First-principles data

Within r²SCAN, SrBaH4 (No. 123) is found to have a volume of 18.9 Å³ per atom.
Within r²SCAN+rVV10, Nb3SiTe6 (No. 62) is found to have a volume of 26.1 Å³ per atom. Measurements on Nb3SiTe6 (Pnma) find a volume of 25.47 Å³/atom (diffraction).